DFT results

Q: What does PET-OMAD-S (machine-learned potential) give for Mg4S3Te in R3m, no. 160?
A: The elastic modulus C44 is 13.18 GPa, the isotropic Poisson ratio (VRH) is 0.352, the polycrystalline longitudinal elastic wave velocity v_l is 5.043 km s⁻¹, the transverse acoustic velocity v_T in polycrystalline form is 2.412 km s⁻¹ and the Debye temperature from elastic constants is 276.5 K.

Task: estimate the HSE06 result for MgSi in Cmcm, no. 63.
Answer: computed energy band gap 0.00 eV

Q: What does PBEsol give for MgYZn2Hg in I-4m2, no. 119 (remark: without LO-TO splitting)?
A: The ω_max(Γ) is 250 cm^-1.

Task: estimate the OFR2 result for SrNiSnN in P4/nmm, no. 129.
Answer: computed energy band gap 0.00 eV

Q: What does PBEsol give for Sc2ZrTiAg8 in I4/mmm, no. 139?
A: The minimum optical phonon frequency ω_min at the Γ point (imaginary modes negative) is 31.36 cm^-1.

Q: What does PET-OMAD-S (machine-learned potential) give for Ag2LiAsTe2Se2 in C2, no. 5?
A: The incompressibility is 36 GPa.

Experimentally, GaP (F-43m) has a shear modulus of 56.5 GPa, a Young's modulus of 140 GPa and a Knoop hardness of 8.24 GPa. Experimentally, GaP (zincblende, F-43m) has a Poisson's ratio of 0.307.
Q: What does r²SCAN give for GaP in P4_2/mnm, no. 136?
A: The Hill shear modulus is 42.27 GPa, the E_VRH is 108.2 GPa, the ΔE relative to the ZB phase is 91.52 meV per atom, the isotropic Poisson ratio (VRH) is 0.280 and the empirical Vickers hardness estimate is 6.382 GPa.

Q: What does HSE06 give for Mo3Al in Immm, no. 71?
A: The atomic volume is 15.2 Å³/atom.

Task: estimate the r²SCAN result for Zr2N2O in I4/mmm.
Answer: Hill shear modulus 40.41 GPa, E_VRH 111.7 GPa, elastic modulus C11 192.1 GPa, elastic modulus C12 133.1 GPa and elastic modulus C13 126.7 GPa

Q: What does PBEsol+SOC give for CePdP in P6_3/mmc, no. 194?
A: The net magnetization is 0.29 μB/atom.

In the lab, BeTe (zincblende, F-43m) shows a hole mobility of 20 cm²/(V s) (298 K).
Task: estimate the PBEsol on HSE06 bands + SOC result for BeTe in R-3m, no. 166.
Answer: electron mobility averaged over all directions at room temperature 147.5 cm2/V·s, 300 K electron mobility parallel to the basal plane 196.9 cm2/V·s, c-axis electron mobility μ_n (300 K) 48.65 cm2/V·s, hole mobility μ_h at room temperature (averaged over directions) 527.6 cm2/V·s, 300 K ab-plane hole mobility μ_h 761.9 cm2/V·s and hole mobility μ_h along [001] at room temperature 58.93 cm2/V·s

Task: estimate the r2SCAN+SOC result for Zr4AgZn3 in P4/mmm, no. 123.
Answer: DOS near E_F (about ±0.2 eV) 0.502 states/eV per atom

Task: estimate the LDA result for Cd4SnSe5 in I4/mmm.
Answer: atomic volume 22.6 Å³/atom

Q: What does LDA give for TiNiSi4 in R-3m, no. 166?
A: The elastic modulus C33 is 319.2 GPa, the elastic modulus C44 is 112.2 GPa, the isotropic Poisson ratio (VRH) is 0.258, the polycrystalline longitudinal elastic wave velocity v_l is 7.832 km s⁻¹, the transverse acoustic velocity v_T in polycrystalline form is 4.476 km s⁻¹ and the Debye temperature from elastic constants is 613.5 K.

Task: estimate the GW (G0W0@HSE06) result for Sr3Ti2ZrO9 in P-3m1 (-2.4% biaxial strain in the (0001) plane).
Answer: computed energy band gap 4.22 eV

As measured, Ti3Pt (Pm-3n) has a volume of 15.91 Å³/atom (diffraction).
Q: What does SCAN+rVV10 give for Cr3Si-type Ti3Pt?
A: The atomic volume is 15.5 Å³/atom.

Task: estimate the PBEsol result for SnHf2SiO8 in C2/m, no. 12.
Answer: electron band mass 0.39 m_0

Task: estimate the HSE06 result for B4P3Sb in Amm2, no. 38 (uniaxially strained by -0.75% along [001]).
Answer: computed minimum direct energy gap 1.189 eV

Task: estimate the HISS result for Ti2VSi3 in Amm2 (at 8 GPa).
Answer: computed energy band gap 0.00 eV

Q: What does LDA give for SrAgPdSi2 in I-4m2, no. 119?
A: The atomic volume is 18.3 Å³/atom.

Q: What does r²SCAN give for TaRh2B4 in Immm, no. 71?
A: The D_calc is 10.78 g/cm3, the average distance from each atom to its closest neighbor is 2.021 Å, the unit cell dimension a is 3.130 Å, the length of lattice vector b is 3.276 Å, the length of lattice vector c is 12.91 Å and the mean distance between the rhodium site and the 7 closest atoms is 2.269 Å.

Q: What does r²SCAN give for BaSr2CdTe4 in P2/m, no. 10 (remark: doubtful)?
A: The direction-averaged optical dielectric constant is 6.744 and the long-wavelength refractive index n_∞ averaged over polarisation directions is 2.597.

Task: estimate the PBEsol result for ScCd2 in P6/mmm.
Answer: DOS near E_F (about ±0.2 eV) 0.773 states/eV per atom, mean Fermi velocity ⟨v_F⟩ 4.739 10⁵ m/s, Hill shear modulus 38.95 GPa, E_VRH 99.19 GPa, elastic modulus C11 150.7 GPa and elastic modulus C12 55.05 GPa

Task: estimate the PBEsol result for CsYTe2 in R3m, no. 160.
Answer: incompressibility 29 GPa